- AgTlGeF6 (space group P312), O substituting for F, 16.7% O: HSE12 (remark: doubtful) calculated widest gap near the Fermi level 2.729 eV
- Ir8Te3S9 (space group #1): r2SCAN-L hole mass (harmonic mean over directions) 0.581 m_e
- Sc6NiGa2 (space group #189), neutral vacancy on the Sc sublattice (VSc) (13-fold site), 27 atoms/cell: DFT-PBEsol density of states within about 0.4 eV of the Fermi level 1.291 states/eV per atom, spin polarisation near the Fermi level 1.78 %, largest spin moment on one atom 0.073 μB
- Ta2PtPd4 (space group C2/m), (100) surface, 8.9 Å film: r2SCAN+rVV10+SOC work function 4.58 eV
- Ru3RhPt2 (space group P3m1), (11-20) surface, 6.8 Å film: HSE03 work function 4.75 eV
- Li2ZrO3 (space group Cmmm), (100) surface, 4.2 Å film: DFT-PBEsol calculated smallest direct gap 4.396 eV [measured: bulk Li2ZrO3 (C2/c): smallest direct gap 5.5 eV (powder, UV-vis diffuse reflectance)]
- BaSr2Fe2Si4O14 (space group #5): DFT (r2SCAN) largest spin moment on one atom 4.157 μB
- Hg3SSe2 (space group Cc), In substituting for Hg (site 3 of 3), 1 in 18: r2SCAN+SOC (remark: doubtful: it includes the strain energy of another functional's geometry) substitution energy -0.64 eV
- BaCu3O4 (space group #65), Mg substitutional on Cu (MgCu) (site 1 of 2), 1 out of 12: DFT (r2SCAN) (remark: doubtful) substitution energy -3.29 eV
- B2 ruthenium monosilicide, Rh substitutional on Si (RhSi), 1 out of 16: r2SCAN+D3(BJ)-ATM substitution energy 2.19 eV
- (100) CdHgS2 surface (space group #115), film thickness 18.6 Å: hybrid DFT (HSE06) ionization potential 6.27 eV
- Mg3HfNi4 (space group #123), neutral H interstitial defect (H(i)), 32-atom supercell, referenced to the pure elements: DFT (LDA) (remark: doubtful: it includes the strain energy of another functional's geometry) formation energy -0.61 eV
- La4As3N (space group #221): DFT-PBEsol bulk modulus 78 GPa
- Ba2Au3Sn4As (space group #115), neutral As-on-Sn antisite (AsSn) (site 3 of 3), 30 atoms/cell: r2SCAN+SOC density of states within about 0.4 eV of the Fermi level 0.367 states/eV per atom
- Zr2InC (space group R-3m), Sn substituting for In, 1 in 7: PET-MAD-S 1.6 (machine-learned potential) substitution energy -0.23 eV
- (100) CsRbPdSe2 surface (space group #44), film thickness 15.3 Å: DFT (r2SCAN) (remark: doubtful: the gap is so narrow that the bands may be crossed or inverted) calculated band gap 0.05 eV
- Cs3RbCd2Sn2Te8 (space group P222): hybrid DFT (HSE06) density 5.079 g/cm³, mean distance to the nearest neighbour 3.040 Å, lattice constant a 7.573 Å, lattice constant b 9.199 Å, lattice constant c 9.232 Å, mean distance from Rb to its 10 nearest neighbours 3.891 Å
- Ti6PtTe2 (space group P-62m): r2SCAN+SOC density of states within about 0.2 eV of the Fermi level 0.639 states/eV per atom
- ZrPt6Ag (space group #123), Zn substitutional on Pt (ZnPt) (next to 4 Ag and 8 Pt), 8.33% Zn doping: DFT-PBEsol density of states within about 0.4 eV of the Fermi level 0.633 states/eV per atom
- (110) Y4IrAg3 surface (space group #123), film thickness 9.9 Å: DFT (r2SCAN) work function 3.31 eV
- Ti6Cr2C3N5 (space group P1), neutral Ti vacancy (site 1 of 6), 32-atom cell: DFT-PBEsol density of states within about 0.4 eV of the Fermi level 0.389 states/eV per atom, spin polarisation near the Fermi level 11.85 %, net spin moment of the cell 4.429 μB, largest spin moment on one atom 1.783 μB
- triiron tetraselenide (space group #148): DFT-PBEsol largest spin moment on one atom 1.441 μB [measured: Fe3Se4 (monoclinic, pseudo NiAs type, C2/m): ordered moment 2.27 μB (powder, for Fe, 4.2 K, Fe(2) site, 4(i), neutron diffraction)]
- W3Sn (space group Pm-3n): rSCAN (remark: doubtful: it includes the strain energy of another functional's geometry) formation energy 0.39 eV/atom
- (11-20) NaYSSe surface (space group #160), film thickness 4.0 Å: vdW-DF3-opt2 (remark: doubtful: it includes the strain energy of another functional's geometry) surface energy 0.74 J/m2
- (100) TiPt8 surface (space group #139), film thickness 8.3 Å: hybrid DFT (HSE06) calculated band gap 0.00 eV
- NaLi3S4 (space group C222): optB88-vdW formation energy -1.06 eV/atom
- inverse perovskite Ba3PbO (space group #221), As substitutional on Pb (AsPb), 1 out of 7: hybrid DFT (HSE06) calculated gap between filled and empty levels 0.000 eV
- (10-10) Cs3Cl2Br surface (space group #164), film thickness 12.8 Å: DFT-PBEsol electron affinity 1.67 eV
- Ga6NAs4Sb (space group Cm), neutral Ga interstitial, 36-atom cell, from the pure elements: DFT-PBEsol formation energy 0.56 eV
- HfTi7C2N2 (space group #25), neutral vacancy on the C sublattice (VC) (site 1 of 2), 36 atoms/cell: DFT-PBEsol density of states within about 0.4 eV of the Fermi level 0.651 states/eV per atom
- MgCd2Sc3Ta3 (space group Fmm2): PET-OMat-S (machine-learned potential) transverse speed of sound in a polycrystal 1.897 km/s, elastic Debye temperature 231.5 K
- W2SSe3 (space group #44), neutral vacancy on the Se sublattice (VSe) (site 3 of 3), 24-atom supercell, referenced to the pure elements: rVV10 formation energy 2.70 eV